When tetragonal ordered PbZr0.5Ti0.5O3 (P4/mmm) (at 5 GPa, started as Cmmm) is calculated with MACE-MPA-0 (machine-learned potential), the average volume per atom is 13 Å3/atom.

When monoclinic ordered Si1.5Ge3.5C (Cm) is calculated with DFT (PBEsol), the average volume per atom is 18 Å3/atom.

We ran DFT (PBEsol) on beta-MgPd3 (Pm-3m) and found that its average volume per atom is 15 Å3/atom.

When double perovskite Ba2YNbO6 is calculated with DFT (PBEsol), the average volume per atom is 15 Å3/atom. Experiment gives it a volume of 14.99 Å³/atom (diffraction).

When chalcopyrite CuInTe2 is calculated with PET-OMat-S (machine-learned potential), the average volume per atom is 31 Å3/atom. Measurements on it find a volume of 29.33 Å³/atom (diffraction).

When novgorodovaite (CaCH2O3Cl) (+2% biaxial strain in the (001) plane) is calculated with DFT (PBEsol), the average volume per atom is 12 Å3/atom. Experimentally, unstrained CaCH2O3Cl (C2/m) has a volume of 11.88 Å³/atom (diffraction).

We ran PET-MAD-S 1.6 (machine-learned potential) on monoclinic ZrSi5N8 (Pm) and found that its average volume per atom is 11 Å3/atom.

When orthorhombic SrHfO3 (Imma) (+1.5% biaxial strain in the (001) plane) is calculated with PET-MAD-S 1.6 (machine-learned potential), the average volume per atom is 14 Å3/atom.

When K3ScCl6 (Fm-3m) is calculated with DFT-LDA, the average volume per atom is 28 Å3/atom.

We ran DFT (PBE) on Rb2SnO2 (P212121) (-0.5% biaxial strain in the (001) plane) and found that its average volume per atom is 26 Å3/atom. Measurements on unstrained Rb2SnO2 (P212121) find a volume of 24.10 Å³/atom (diffraction).

When wurtzite GaN (P63mc) is calculated with DFT (PBEsol), the average volume per atom is 12 Å3/atom. Measurements on it find a volume of 11.52 Å³/atom (diffraction).

We ran DFT (PBE) on trigonal Cd3HgZn2S6 (P3m1) and found that its average volume per atom is 24 Å3/atom.

We ran PET-MAD-S 1.6+D3(BJ) (machine-learned potential) on monoclinic CdGeI4 (Pm) (-2.25% uniaxial strain along [010]) and found that its average volume per atom is 35 Å3/atom.

We ran rSCAN on monoclinic ordered InP0.75As0.25 (Cm) and found that its average volume per atom is 26 Å3/atom.

We ran MACE-MPA-0 (machine-learned potential) on orthorhombic Sn3ZnO4 (Cmmm) and found that its average volume per atom is 15 Å3/atom.

We ran CHGNet 0.3.0 (machine-learned potential) on hexagonal close-packed Os (at 4 GPa) and found that its average volume per atom is 14 Å3/atom. As measured, Os (P63/mmc) at ambient pressure has a volume of 13.98 Å³/atom (diffraction).

When hexagonal SnAu (P63/mmc) is calculated with DFT (PBEsol), the average volume per atom is 27 Å3/atom.

When triclinic Ge2Sb2Te5 (P-1) (P-1 order with 50% unlike pairs) is calculated with PET-MAD-S 1.6 (machine-learned potential), the average volume per atom is 32 Å3/atom.

When trigonal ordered Cd0.25Zn0.75S (P3m1) (+1.5% biaxial strain in the (0001) plane) is calculated with PET-OMat-S+D3(BJ) (machine-learned potential), the average volume per atom is 21 Å3/atom.

We ran PET-MAD-S 1.6 (machine-learned potential) on monoclinic ordered NiGe0.5Si0.5 (P21) (+1% biaxial strain in the (001) plane) (remark: doubtful: it relaxed to a cell whose proportions differ from the given one's by over 8%) and found that its average volume per atom is 12 Å3/atom.

When perovskite KZnF3 (Pm-3m) (-0.75% uniaxial strain along [001]) is calculated with DFT (PBEsol), the average volume per atom is 13 Å3/atom. Experimentally, unstrained KZnF3 (Pm-3m) has a volume of 13.29 Å³/atom (diffraction).

When orthorhombic CoNiSi2 (Pmc21) is calculated with SevenNet-0 (machine-learned potential), the average volume per atom is 12 Å3/atom.

We ran PET-OMat-S (machine-learned potential) on tetragonal Pr2MgSnO6 (P4/mmm) (at 2.5 GPa) and found that its average volume per atom is 13 Å3/atom.

We ran DFT-LDA on rock-salt ScN (Fm-3m) (-2.4% uniaxial strain along [110]) and found that its average volume per atom is 11 Å3/atom. In the lab, unstrained ScN (Fm-3m) shows a volume of 10.94 Å³/atom (diffraction).

When Cs2GeF6 (Fm-3m) is calculated with PBE+D3(BJ), the average volume per atom is 21 Å3/atom. Measurements on it find a volume of 20.18 Å³/atom (diffraction).

We ran DFT (PBEsol) on monoclinic ZnSiO3 (Cm) (-1% uniaxial strain along [001]) and found that its average volume per atom is 10 Å3/atom. As measured, unstrained ZnSiO3 (C2/c) has a volume of 11.05 Å³/atom (diffraction).

When rhombohedral LiBiSe3 (R-3c) is calculated with MACE-MPA-0 (machine-learned potential) (remark: doubtful: it relaxed to a cell whose proportions differ from the given one's by over 8%), the average volume per atom is 26 Å3/atom.

We ran DFT (PBEsol) on trigonal CrMoN2 (P-3m1) and found that its average volume per atom is 9 Å3/atom.

When B1-MoN (Fm-3m) is calculated with DFT (r2SCAN), the average volume per atom is 10 Å3/atom. In experiments on MoN (P63mc), the volume is 10.01 Å³/atom (diffraction).

When cubic Tl3PBr6 (Fm-3m) is calculated with vdW-DF-cx, the average volume per atom is 33 Å3/atom.

We ran DFT (PBEsol) on InGa2Sb3 (P3m1) and found that its average volume per atom is 31 Å3/atom.

When 4H-SiC (started as P63mc (form 2)) is calculated with DFT (r2SCAN), the average volume per atom is 10 Å3/atom. Experimentally, SiC (R3m) has a volume of 10.33 Å³/atom (diffraction).